Calculated properties

- pyrochlore gadolinium ruthenate: DFT (r2SCAN) (remark: the magnetic order is undecided) maximum magnetic moment on an individual atom 6.83 μB, magnetization 0.00 T
- Ga2FeSe4 [#111]: DFT (r2SCAN) maximum magnetic moment on an individual atom 3.31 μB, magnetization 0.00 T, energy advantage of parallel spin alignment over the best alternative arrangement -24 meV per magnetic atom
- V3BaO8 [#11]: r²SCAN+U maximum magnetic moment on an individual atom 0.68 μB, magnetization 0.00 T, energy advantage of parallel spin alignment over the best alternative arrangement -2 meV per magnetic atom
- CrFeTeO6 [#102]: DFT (r2SCAN) maximum magnetic moment on an individual atom 3.90 μB, magnetization 0.25 T, energy advantage of parallel spin alignment over the best alternative arrangement -76 meV per magnetic atom
- In4Co2Zr4Mg [#10]: DFT (r2SCAN) maximum magnetic moment on an individual atom 1.01 μB, magnetization 0.02 T, abs((N_↑ − N_↓)/(N_↑ + N_↓)) at EF 5 %, energy advantage of parallel spin alignment over the best alternative arrangement -26 meV per magnetic atom
- FeSi-type manganese silicide: DFT (r2SCAN) maximum magnetic moment on an individual atom 2.19 μB, magnetization 1.00 T, abs((N_↑ − N_↓)/(N_↑ + N_↓)) at EF 67 %, energy advantage of parallel spin alignment over the best alternative arrangement 59 meV per magnetic atom [lab value: ordered moment 0.4 μB (cubic B20, for Mn, helimagnetic ordered state), saturation magnetisation 0.188 T (field-induced saturation, low temperature)]
- Al2VO5 [Cmcm]: r²SCAN+rVV10 (remark: the magnetic order is undecided) maximum magnetic moment on an individual atom 0.77 μB, magnetization 0.15 T, energy advantage of parallel spin alignment over the best alternative arrangement 0.0 meV per magnetic atom
- VCdO3 [#62]: DFT (r2SCAN) (remark: the magnetic order is undecided) maximum magnetic moment on an individual atom 0.71 μB, magnetization 0.17 T, energy advantage of parallel spin alignment over the best alternative arrangement 1 meV per magnetic atom [lab value: net moment 0.2 μB/atom (roughly, at 2 K, by SQUID magnetometry, on a polycrystal)]